Calculations on AlAg (P213) (compare: mixture) with DFT-LDA yield a volume in the local-density approximation of 15.85 A^3/atom and a LDA formation energy of -0.075 eV per atom. In the lab, AlAg (R-3m) shows a volume of 17.18 Å³/atom (diffraction). Calculations on InCu2Y (P63/mmc) (compare: mixture) with DFT-LDA yield a volume in the local-density approximation of 17.41 A^3/atom and a LDA formation energy of -0.361 eV per atom. As measured, InCu2Y (Fm-3m) has a volume of 17.98 Å³/atom (diffraction).